DFT results

formula, symmetry, system, functional, remark, result, expt.
TaTiSi2P2, P4mm, -, PET-OMAD-S (machine-learned potential), -, bulk modulus B 157 GPa, -
TiZnAl2, I4/mmm, -, BEEF-vdW, -, volume per atom 16.0 Å^3/atom, -
ZnS, P3m1, -1% biaxial strain in the (11-20) plane, MACE-MPA-0 (machine-learned potential), -, volume per atom 20.0 Å^3/atom, unstrained ZnS (P63mc): volume 19.81 Å³/atom (diffraction)
Hf3Si, I4/mmm, -, r²SCAN, -, formation energy -0.27 eV/atom, -
SrAcGaO4, I4mm, -, r²SCAN+D3(BJ), without LO-TO splitting, highest Γ-point phonon frequency 635 cm⁻¹, -
ζ′-Au5Sn, -, at 5 GPa, PBEsol, without LO-TO splitting, highest Γ-point phonon frequency 155 cm⁻¹, -
Ba2SnPbO6, C2/m, "+2% uniaxial strain along [100], other dimensions held", HSE06, -, softest optical mode frequency at q = 0 (negative if unstable) -25.50 cm⁻¹, -
alpha-ZnP2, P43212, -0.75% uniaxial strain along [001], r²SCAN, -, mean transverse strain ε_trans 0.204 %, -
InGaSe2, P3m1, at 2 GPa, LDA, -, calculated direct band gap 0.226 eV, -
CaBiPO6, P312, -, r²SCAN, -, crystallographic density D_x 5.617 g/cm3; avg. NN distance r_NN 1.844 angstrom; a-axis length 5.079 angstrom; lattice parameter c 4.977 angstrom; average distance from the Ca site to its 6 nearest neighbors 2.397 angstrom, -
RuCu8, I4/mmm, at 6 GPa, PET-MAD-S 1.6 (machine-learned potential), -, volume per atom 11.3 Å^3/atom, -
HfZr5N6, P4/mmm, -, PET-OMat-S (machine-learned potential), without LO-TO splitting, highest Γ-point phonon frequency 516 cm⁻¹, -
Zn2HfO4, C2/m, -, LDA, doubtful: it includes the strain energy of another functional's geometry, formation energy -2.60 eV/atom, -
Ruddlesden-Popper Ba2SnO4, I4/mmm, "+1% uniaxial strain along [001], other dimensions held", mBEEF, -, "elastic strain energy 0.581 meV atom⁻¹; uniaxial stress (+ tensile, − compressive) 1.696 GPa", -
KMg4As3, R-3m, -, r²SCAN+D3(BJ), -, static ε_r 11.6, -
TiNbVBi, I4/mmm, -1% biaxial strain in the (100) plane, optB88-vdW, -, "near-Fermi-level density of states (DOS, window half-width ≈ 0.2 eV) 0.841 states/eV per atom", -